Computed values

We ran HSE on NaAgF₃ (space group Cc) and found that its volume is 14.9 Å³ per atom.

When Ba₂TcO₄ (space group Pbam) is calculated with HSE, the net magnetic moment is 0.00 μB per atom.

We ran r²SCAN on RbCuF₄ (space group I4/mcm) and found that its density is 3.66 g/cm³, its energy above competing phases is 37 meV/atom and its cohesive energy is 3.47 eV/atom.

When SrHgSi (space group C2/m) is calculated with r²SCAN, the net magnetic moment is 0.00 μB per atom.

When NiPd₂H (space group P3̄m1) is calculated with r²SCAN, the density is 10.32 g/cm³, the energy above competing phases is 90 meV/atom, the cohesive energy is 3.77 eV/atom and the states at Fermi level is 0.58 per eV per atom.

When Ca₂Pd₄Zn₁₃ (space group R3m) is calculated with r²SCAN, the calculated band gap is 0.00 eV.

We ran r2SCAN+U on Li2FeSiO4 (space group P-42m) and found that its volume is 10.4 Å³ per atom. In experiments on Li2FeSiO4 (Pmn21), the volume is 10.44 Å³/atom (diffraction).

We ran HSE on MoSi₂O₅(AsO₄) (space group Ccc2) and found that its largest atomic moment is 0.39 μB and its magnetisation is 0.00 T.

We ran GGA-PBE on perovskite CaCrO₃ and found that its formation energy is -2.40 eV per atom.

We ran r2SCAN+U on Sr₂Co₂O₅ (space group Pbam) and found that its density is 5.45 g/cm³ and its energy above competing phases is 29 meV/atom.

We ran r2SCAN+U on Cr(BF4)F (space group C2) and found that its net magnetic moment is 0.00 μB per atom.

We ran r²SCAN on eta carbide (Fe₂C) and found that its formation energy is 0.20 eV per atom. As measured, Fe2C (phase not stated) has a formation enthalpy of 20.6 kJ/mol, or 0.0712 eV/atom (298 K).

When marcasite-type osmium diphosphide (space group Pnnm) is calculated with GGA-PBE, the shear modulus is 156 GPa and the Young's modulus is 375 GPa.

When BeHF (space group Pmna) is calculated with r2SCAN+rVV10, the volume is 11.4 Å³ per atom.

We ran GGA-PBEsol on CsAgCl₂ (space group P4/mbm) and found that its density is 3.97 g/cm³.

We ran r2SCAN+U on AgCoCrF₆ (space group Pc) and found that its net magnetic moment is 0.67 μB per atom.

We ran r2SCAN+U+rVV10 on CaLaMnO₄ (space group P4/nmm) and found that its density is 5.51 g/cm³ and its energy above competing phases is 78 meV/atom.

We ran r2SCAN+U fit to orders on Fe₂O(PO₄) (space group C2/c) (transition: Néel) and found that its Curie-Weiss temperature by the fit to orders is 120 K.

We ran the RPA on formation and cohesion (on PBEsol's orbitals) on Li₄CrN₃ (space group Cmce) and found that its cohesive energy by the RPA is 3.68 eV per atom and its formation energy by the RPA is -0.68 eV per atom.

We ran r²SCAN on Co₃Al₂Si (space group P3̄m1) and found that its net magnetic moment is 0.25 μB per atom.

When Hg2Pd3VS6 (space group P-3m1) (j: 0.2, double counting: fixed, kelvin: 600) is calculated with PBEsol+DMFT at 600 K with J = 0.2 eV and a fixed double counting, the magnetic ions' share of the states at the poorer edge of the gap by DMFT, taken as 0 if there is no gap or a wide band sets it is 0.0 %.

We ran r2SCAN+U on NaMnF3 (space group Fddd) and found that its net magnetic moment is 1.00 μB per atom.

We ran r²SCAN on Sm₃Y₃MoTe₂ (space group P6̄2m) and found that its formation energy is -0.68 eV per atom.

We ran r2SCAN+rVV10 on CsLaSe₂ (space group R3̄m) and found that its calculated band gap is 2.46 eV.